C2H5N4O3PZn (C2/c): calculated and measured properties

### Volume
| source | value | notes |
|---|---|---|
| r2SCAN+rVV10 | 10.56 Å³/atom | calculated |
| experiment | 11.26 Å³/atom | 298 K, diffraction |